Computed values

compound; space group; system; functional; remark; result
La2O4; #12; -; r2SCAN; -; static dielectric constant 16
SnMgLa2O6; #148; -; an estimate of Ce³⁺'s light (PBEsol ΔSCF and a learned potential's force constants); -; "estimated ΔE_Stokes(Ce³⁺) 0.24 eV; estimated PL linewidth of each Ce(III) doublet component at room temperature 199 meV"
AlAcCa; #194; -; r2SCAN; -; bulk modulus 36 GPa
Ge4SeS3; P-1; Pb on Se's site; the study of a defect (r2SCAN+rVV10, along one configuration coordinate); -; "defect luminescence FWHM at room temperature 0.26 eV; total Huang-Rhys (HR) factor of the defect centre 12.6"
Al2Cu2TeSe3; #5; -; r2SCAN; -; "theoretical density 4.93 g/cm^3; E_compound − E_competing phases 16 meV/atom; atomization energy per atom 3.76 eV per atom"
BiSnPt2Ba; #11; (101) slab; r2SCAN+rVV10; -; E_surf 0.9 J/m^2
SmP3O9; #20; -; r2SCAN; 4f moments left out; net magnetic moment μ 0.0 Bohr magnetons per atom
Cu3Ag4; I4/mmm; (110) surface; RPBE; -; work function φ 4.1 eV
YSe2; #71; -; r2SCAN+rVV10; -; "theoretical density 5.39 g/cm^3; E_compound − E_competing phases 41 meV/atom; atomization energy per atom 5.06 eV per atom"
LaGeSe3; #14; -; r2SCAN+rVV10; -; formation enthalpy -1.3 eV per atom
Pd2AgSe4; #10; -; r2SCAN+rVV10; -; net magnetic moment μ 0.0 Bohr magnetons per atom
CuNa4TeO6; #15; (13-3) slab; r2SCAN; -; E_surf 0.9 J/m^2